{"formula": "Ho3Ca2Se6", "sg": "C2/m, no. 12", "xc": "r2SCAN+rVV10", "average volume per atom [Å3/atom]": 26.1}
{"formula": "lutetium hafnate", "sg": "C2/m, no. 12", "xc": "Boltzmann equation in the hybrid HSE06", "fraction of the lattice thermal conductivity due to wave-like tunneling at 300 K with the HSE06 hybrid functional [%]": 5.64, "max/min LTC anisotropy at 300 K (DFT-HSE06 + BTE)": 1.09, "lattice thermal conductivity along the least conductive direction at 300 K (BTE, HSE06) [W/mK]": 5.33, "average frequency-normalised phonon broadening at 300 K at the HSE06 level [%]": 3.1, "average lattice thermal conductivity at 300 K from the Boltzmann transport equation (HSE06) [W/mK]": 5.51}
{"formula": "Pd3ScLi4", "sg": "Immm, no. 71", "xc": "isotropic Eliashberg theory in r2SCAN", "Tc (iso. Eliashberg, r2SCAN) [K]": 0.0}
{"formula": "MgAg2SiSe4", "sg": "Pc, no. 7", "case": "temperature: 600, bands: hse06, carriers: electrons, doping: 19", "xc": "AMSET without the carriers' screening of phonons (r2SCAN's bands fitted to HSE06's, with spin-orbit coupling)", "μe (AMSET, 600 K) [cm²/(V s)]": 94, "AMSET electron mobility along the second-best axis at 600 K [cm²/(V s)]": 91, "ratio of POP to total scattering rate for electrons in the pristine crystal at T = 600 K [%]": 95, "Fröhlich scattering rate for electrons in the pristine material at 600 K [per ps]": 90.1, "AMSET-calculated mobility at 600 K for an electron concentration of 10¹⁹ cm⁻³ [cm²/(V s)]": 73, "n-type electrical conductivity from AMSET at a carrier density of 10¹⁹ cm⁻³ and T = 600 K [S/cm]": 117}
{"formula": "VGaNaO4", "sg": "P2/c, no. 13", "xc": "r2SCAN+U", "wavenumber of the softest optical phonon [cm-1]": 15}
{"formula": "Ce3Ta2N6", "sg": "I4/mmm", "xc": "r²SCAN", "remark": "the magnetic order is undecided", "maximum local magnetic moment [Bohr magnetons]": 0.91, "net magnetization [T]": 0.22, "absolute spin polarisation at the Fermi level [%]": 59, "ferromagnetic stabilization energy relative to the lowest competing magnetic order [meV per magnetic atom]": 1}
{"formula": "SnRhS", "sg": "P21/c, no. 14", "xc": "r2SCAN+rVV10", "maximum directional lattice thermal conductivity at 300 K from the Boltzmann transport equation with r2SCAN [W/mK]": 16.67}
{"formula": "InSc2Se", "sg": "P63/mmc, no. 194", "xc": "r²SCAN", "net spin moment [μB/atom]": 0.00}
{"formula": "InSc4N3", "sg": "P63/mmc, no. 194", "xc": "Boltzmann equation in r2SCAN", "off-diagonal share of the lattice thermal conductivity at 300 K from r2SCAN Boltzmann transport [%]": 1.05, "average relative linewidth ⟨Γ/ω⟩ at 300 K from the r2SCAN phonon Boltzmann equation [%]": 0.75}
{"formula": "barium trisulfide", "sg": "P-421m, no. 113", "measured": "BaS3 (P-421m): band gap 2.51 eV (nanostructure, diffuse reflectance)", "xc": "HSE06", "calculated bandgap energy [eV]": 2.48}
{"formula": "Ni15Fe2La2", "sg": "R-3m, no. 166", "xc": "r²SCAN", "density ρ [g/cm3]": 8.60, "energy above the convex hull of competing phases [meV/atom]": 47, "cohesive energy per atom [eV per atom]": 4.71, "DOS at the Fermi level [per eV per atom]": 0.87}
{"formula": "wolframite-type zinc tungsten oxide", "xc": "HSE06", "calculated minimum direct band gap [eV]": 4.44, "calculated E_gap with SO coupling [eV]": 4.41}
{"formula": "CuMnO2", "sg": "C2/m", "xc": "r2SCAN+U", "remark": "without scattering by spins", "BTE-calculated LTC along the a axis at 300 K using r2SCAN+U [W/mK]": 10.48, "lattice thermal conductivity along the b axis at 300 K (BTE, r2SCAN+U) [W/mK]": 28.98, "c-axis lattice thermal conductivity at 300 K from the Boltzmann transport equation with r2SCAN+U [W/mK]": 30.49, "largest eigenvalue of κ_lat (r2SCAN+U, phonon BTE, T = 300 K) [W/mK]": 31.23, "directionally averaged isotopically pure lattice thermal conductivity κ_lat at 300 K from the Boltzmann transport equation with r²SCAN+U [W/mK]": 23.75}
{"formula": "SnP2Se6", "sg": "R3, no. 146", "xc": "AMSET without the carriers' screening of phonons (r2SCAN's bands fitted to HSE06's, with spin-orbit coupling)", "POP share of the total hole scattering rate at 900 K (pure crystal) [%]": 92, "best-to-worst-axis S²σ ratio at 900 K from AMSET, at the hole concentration that maximises the best-axis S²σ": 49.5, "AMSET best-axis power factor S²σ at optimal hole doping at 900 K [μW/(cm K²)]": 9.3, "hole conductivity σp from AMSET (10¹⁹ holes/cm³, 900 K) [S/cm]": 3, "hole mobility at p = 10¹⁹ cm⁻³ and 900 K (AMSET) [cm²/(V s)]": 2}
{"formula": "Ag2S", "sg": "Cmcm", "measured": "Ag2S (P21/c): refractive index 3.55 (at 589 nm, only one index listed)", "xc": "HSEsol, of the electrons alone, at long wavelengths", "birefringence Δn": 0.255, "refraction index": 2.698}
{"formula": "HgCu2SiS4", "sg": "I-42m, no. 121", "xc": "r2SCAN+rVV10 with independent particles and HSE06's gap, at long wavelengths", "long-wavelength birefringence in the independent-particle approximation": 0.072, "index of refraction n(λ → ∞) at the independent-particle level": 2.71}
{"formula": "MnCa4O5", "sg": "I4/m, no. 87", "xc": "r2SCAN+U", "calculated minimum direct band gap [eV]": 3.47}
{"formula": "calcium zirconium borate", "sg": "R-3, no. 148", "xc": "r²SCAN", "density ρ [g/cm3]": 3.65, "energy above the convex hull of competing phases [meV/atom]": 6, "cohesive energy per atom [eV per atom]": 6.86}
{"formula": "Magnéli phase tetravanadium heptoxide", "measured": "volume 10.04 Å³/atom (diffraction)", "xc": "r2SCANh", "average volume per atom [Å3/atom]": 10.0}
{"formula": "aluminium monotelluride(11-20)", "sg": "R3m, no. 160", "xc": "r2SCAN+rVV10", "E_surf [J/m^2]": 0.70}
{"formula": "Al9Ir3Ca2(310)", "sg": "Cmcm, no. 63", "xc": "r²SCAN", "workfunction [eV]": 3.55}
{"formula": "MgBa4", "sg": "C2/m, no. 12", "xc": "r2SCAN+rVV10", "density ρ [g/cm3]": 3.30, "energy above the convex hull of competing phases [meV/atom]": 25, "cohesive energy per atom [eV per atom]": 2.15, "DOS at the Fermi level [per eV per atom]": 0.81}
{"formula": "Tl2BeSnTe4", "sg": "I-42m", "xc": "r2SCAN+rVV10", "bulk modulus [GPa]": 29}
{"formula": "perovskite CaZrS3", "sg": "Pnma", "xc": "an optimally tuned hybrid with spin-orbit coupling", "calculated bandgap energy [eV]": 2.20}
{"formula": "tetradymite-type Sb2Te2Se", "xc": "r2SCAN+D4 with independent particles and HSE06's gap, at long wavelengths", "long-wavelength birefringence in the independent-particle approximation": 0.590, "index of refraction n(λ → ∞) at the independent-particle level": 5.28}
{"formula": "Sr2PtAs2", "sg": "C2/m", "case": "(112) surface", "xc": "r²SCAN", "E_surf [J/m^2]": 0.62}
{"formula": "Sc2SbSe", "sg": "Pmmn, no. 59", "xc": "r2SCAN, for the best-conducting or the mean polarisation", "remark": "above a zero of ε1 at 0.95 eV that is too damped to count", "lowest plasmon energy for the most conductive or the average polarisation [eV]": 17.20}
{"formula": "TlHg6", "sg": "P4/mmm, no. 123", "xc": "r²SCAN", "average volume per atom [Å3/atom]": 28.6}
{"formula": "Ag2SrSi2(112)", "sg": "I4/mmm, no. 139", "xc": "r²SCAN", "workfunction [eV]": 3.92}
{"formula": "GaAg2Ca(211)", "sg": "Pnma, no. 62", "xc": "r²SCAN", "E_surf [J/m^2]": 0.88}
{"formula": "WBi6O12", "sg": "R-3, no. 148", "xc": "HSE06", "formation enthalpy [eV per atom]": -1.35}
{"formula": "V2Ga4O9", "sg": "C2/m, no. 12", "case": "temperature: 300", "xc": "Boltzmann equation in r2SCAN", "average relative linewidth ⟨Γ/ω⟩ at 300 K from the r2SCAN phonon Boltzmann equation [%]": 1.26, "off-diagonal share of the lattice thermal conductivity at 300 K from r2SCAN Boltzmann transport [%]": 4.77}